Simulation summary

Compound	Space group	System	Theory	Remark	Result	expt.
SnSiO4	P-421m	(100) surface, 6.7 Å film	DFT-LDA	doubtful: it includes the strain energy of another functional's geometry	surface energy γ 1.49 J/m²	-
ClINi	R3m	free-standing 2D crystal, 1 layer	PBE+D3(BJ)	doubtful	electron affinity 4.69 eV	-
AsBiCl8Tl2	Immm	-	AM05	-	average volume per atom 33.4 Å³/atom	-
triarsenic acid	P-1	neutral vacant O site (site 2 of 5), 36-atom cell	r2SCAN meta-GGA	-	theoretical width of the largest electronic gap close to EF 4.319 eV; theoretical gap between the highest occupied and lowest unoccupied levels 4.319 eV	-
ThSi2-type BaGe2	I41/amd	(110) surface, 8.4 Å film	PET-OMat-S (machine-learned potential)	-	surface energy γ 0.45 J/m²	-
Al2C4Mo3Ti3	P3m1	-	r2SCAN meta-GGA	doubtful: it includes the strain energy of another functional's geometry	ΔHf -0.51 eV atom⁻¹	-
cobalt(II) iodide	P-3m1	free-standing 2D crystal, 1 layer	rev-vdW-DF2	-	ΔHf -0.25 eV atom⁻¹	-
MgZnO2	P-4m2	neutral Zn-on-Mg antisite, 32-atom cell	HSE06@PBE	-	theoretical width of the largest electronic gap close to EF 3.567 eV; theoretical gap between the highest occupied and lowest unoccupied levels 3.567 eV	MgZnO2 (alloy, P63mc): band gap 4.5 eV (film)
B8FeMn	P2/m	-	GGA-PBE	-	largest on-site spin moment 0.504 μB	-
Co3Ni2Si10	P-1	substitutional Fe impurity at the Ni site, 1 in 4	PET-OMat-S (machine-learned potential)	-	substitution energy 0.35 eV	-
copper	-	(001)-oriented slab, about 7 Å thick, with Ru for the outermost Cu	GGA-PBE	-	work function Φ 5.25 eV	-
ordered SnS1.4Se0.6	-	free-standing 2D crystal	GGA-PBE	doubtful	electron affinity 5.33 eV	-
ordered Ta0.5Nb0.5N	P-3m1	-	GGA-PBEsol	-	average volume per atom 10.6 Å³/atom	-
ordered Ga0.25In0.75N	P-43m	substitutional Zn impurity at the Ga site, 1 in 4	PET-OMAD-S (machine-learned potential)	-	substitution energy 1.88 eV	-
HfNbCN	P3m1	-	MACE-MPA-0 (machine-learned potential)	-	Voigt–Reuss–Hill shear modulus 154.7 GPa; Young's modulus (Voigt–Reuss–Hill average) 389.6 GPa; C11 522.0 GPa; C12 180.8 GPa; C13 136.9 GPa; C33 479.4 GPa	-
tetradymite-type Bi2Se2Te	-	-	HSE06@PBE	-	theoretical E_gap 0.94 eV	Bi2Se2Te (alloy, R-3m): band gap 0.25 eV (ARPES at 10-80 K)
ordered Al1.5Ga0.5O3	R3	substitutional Zn impurity at the Al site (site 3 of 3), 1 in 12	DFT-LDA	-	M_tot per cell 1 μB; largest on-site spin moment 0.115 μB	-
ordered Sn0.5Ge0.5Se2	-	neutral vacant Ge site in a sheet, 36-atom cell	RPBE	-	work function Φ 5.33 eV	-
CdPt2Sn	P-6m2	-	GGA-PBE	without LO-TO splitting	highest phonon wavenumber at q = 0 (without LO–TO splitting) 150 cm⁻¹	-
rutile molybdenum dioxide	-	-	GGA-PBEsol	-	ΔHf -1.82 eV atom⁻¹	formation enthalpy -130 kcal/mol (tetragonal, TiO2 type, 298 K)
Ag2AlMg(110) surface	Fm-3m	4.6 Å film	rev-vdW-DF2	-	work function Φ 4.29 eV	-
lead sulfide	-	(001)-oriented slab, about 12 Å thick, with Hg for the outermost Pb	r²SCAN+rVV10	-	DOS near EF (about ±0.2 eV) 0.369 states/eV per atom	-
VZn3	Pm-3m	-	GGA-PBEsol	-	lattice constant a 3.765 Å	a = 3.848 Å (diffraction)
Sn2W(0001) surface	P6222	5.0 Å film	GGA-PBE	-	work function Φ 4.37 eV	-
Sn2SiGeO8	Pm	-	GGA-PBE	-	ΔHf -1.76 eV atom⁻¹	-
CoReSi2	P21	-	MACE-MPA-0 (machine-learned potential)	without LO-TO splitting	highest phonon wavenumber at q = 0 (without LO–TO splitting) 420 cm⁻¹	-
Al2GaP4Sc	P4/mmm	neutral vacant Ga site, under +3% of biaxial strain in the (001) plane, 32-atom cell	r2SCAN meta-GGA	-	mean outward displacement of first-shell atoms from the defect site 0.080 Å; maximum host-atom displacement Δr_max 0.148 Å	-
ordered Mg0.2Cd0.6Zn0.2Te(11-20) surface	R3m	6.8 Å film	LAK	-	electron affinity 3.39 eV	-
AgAuCs2O2	Fmmm	-	r²SCAN+rVV10	-	bulk modulus K 28 GPa	-
AlN3ScY	P3m1	neutral vacant Y site, 24-atom cell, from the pure elements	PET-OMat-S+D3(BJ) (machine-learned potential)	-	defect formation energy 7.94 eV	-
ordered Ga0.5Al0.5As(010) surface	Cm	6.0 Å film	GGA-PBEsol	-	average nearest-neighbor distance 2.453 Å; slab thickness between the outermost nuclei 4.516 Å; closest atom–atom distance 2.436 Å	-
O3TiV	R3c	-	GGA-PBE	-	lattice constant a 5.001 Å; lattice parameter c 14.20 Å; mass density 4.756 g/cm³; average nearest-neighbor distance 1.986 Å; average distance from Ti to its 6 nearest neighbors 2.036 Å	-